r2SCAN+D3(BJ) gives a freestanding sheet of ordered GaSe<sub>0.5</sub>S<sub>0.5</sub> in R3m (1 layer) a cleavage energy E<sub>cl</sub> of 0.3 J/m².
r2SCAN meta-GGA gives Ti-site vanadium in scandium titanium indium oxide Sc<sub>2</sub>TiInO in P4/mmm (1 in 6) a substitutional energy of 0.5 eV.
GGA-PBEsol gives the gallium aluminum nitride Ga<sub>5</sub>Al<sub>2</sub>N<sub>7</sub> in Imm2 a ⟨ε<sub>∞</sub>⟩ of 5.526 and a directionally averaged long-wavelength refractive index of 2.351.
r2SCAN meta-GGA predicts that β-tellurium(VI) oxide has a calculated maximum gap around the Fermi energy of 1.961 eV and a calculated electronic gap between occupied and empty levels of 1.961 eV. Experimentally, it has a band gap of 3.25 eV (VF3-type rhombohedral (phase I, beta-TeO3), powder).
vdW-DF2 gives the (100) surface of ZrPd7As2 in I4/mmm (4.0 Å film) (remark: doubtful) an average DOS within approximately ±0.2 eV of the Fermi level of 0.558 states/eV per atom.
HSE06 hybrid DFT predicts that the (100) surface plane of Au-Al compound Au<sub>8</sub>Al in C2/m (4.4 Å film) (remark: doubtful) has an average DOS within approximately ±0.2 eV of the Fermi level of 0.270 states/eV per atom.
GGA-PBEsol gives the (100) GdCo<sub>2</sub>B<sub>2</sub>C surface in I4/mmm (5.3 Å film) a calculated energy band gap of 0.0 eV.
GGA-PBEsol gives neutral vanadium on the Ni site (next to 12 Ni) in V-Ni compound VNi<sub>7</sub> in Fm-3m (32-atom cell, Ni-rich) a defect formation energy of -1.0 eV.